We ran rVV10 on BaBi2F12 (P-1, triclinic) and found that its compression modulus is 26 GPa.
We ran HSE06 on CsBe2I5 (C2) and found that its lattice parameter along the a axis is 12.12 angstrom, its unit-cell parameter b is 6.300 angstrom and its c is 8.469 angstrom.
When a Si-on-Zn substitution in Ti2ZnN (P63/mmc, hexagonal) (1 in every 8 substituted) is calculated with HSEsol, the near-Fermi-level density of states (DOS, window half-width ≈ 0.4 eV) is 0.312 states/eV per atom.
We ran HSE06 on the (010) facet of MgSn5Te6 (C2/m, monoclinic) (d_slab = 19.8 Å) (remark: doubtful: it includes the strain energy of another functional's geometry) and found that its surface energy per unit area is 0.28 J/m².
When the (100) facet of Nb5W2 (I4/mmm, tetragonal) (d_slab = 4.8 Å) is calculated with r2SCAN, the near-Fermi-level density of states (DOS, window half-width ≈ 0.2 eV) is 0.774 states/eV per atom.
We ran r2SCAN on the (100) facet of Ca3Ag2 (P4/mbm, tetragonal) (d_slab = 12.0 Å) and found that its near-Fermi-level density of states (DOS, window half-width ≈ 0.2 eV) is 0.646 states/eV per atom.
When a Ga-on-Sn substitution (11-fold site) in Sr3Sn5 (Cmcm, orthorhombic) (1 in every 20 substituted) is calculated with r2SCAN+SOC (remark: doubtful: it includes the strain energy of another functional's geometry), the substitution energy E_sub is 0.12 eV.
When CaMn2I6 (P-31m, trigonal) is calculated with r2SCAN+rVV10, the calculated largest Eg near the Fermi energy is 2.444 eV and the calculated highest occupied to lowest unoccupied eigenvalue gap is 2.444 eV.
When a Ge-on-In substitution (site 2 of 2) in Sc4In3N7 (Immm, orthorhombic) (1 in every 6 substituted) is calculated with r2SCAN+SOC, the calculated largest Eg near the Fermi energy is 1.749 eV and the calculated highest occupied to lowest unoccupied eigenvalue gap is 0.000 eV.
In the lab, CoPt (P4/mmm) shows a formation enthalpy of -25 kJ/mol (thermochemical compilation). We ran PBEsol on CoPt (P4/nmm, tetragonal) and found that its enthalpy of formation is -0.04 eV per atom.
We ran HSE06+D3(BJ) on a neutral Ti-on-Pt antisite defect (site 2 of 2) in TiPt3Se8 (P-3m1, trigonal) (36-atom host supercell, chemical potentials taken from the elemental phases) (remark: doubtful: it includes the strain energy of another functional's geometry) and found that its formation energy E_f is -1.79 eV.
We ran PBEsol on a neutral Ag self-interstitial in Pd6AgBi (P4/mmm, tetragonal) (32-atom supercell) and found that its near-Fermi-level density of states (DOS, window half-width ≈ 0.4 eV) is 0.695 states/eV per atom.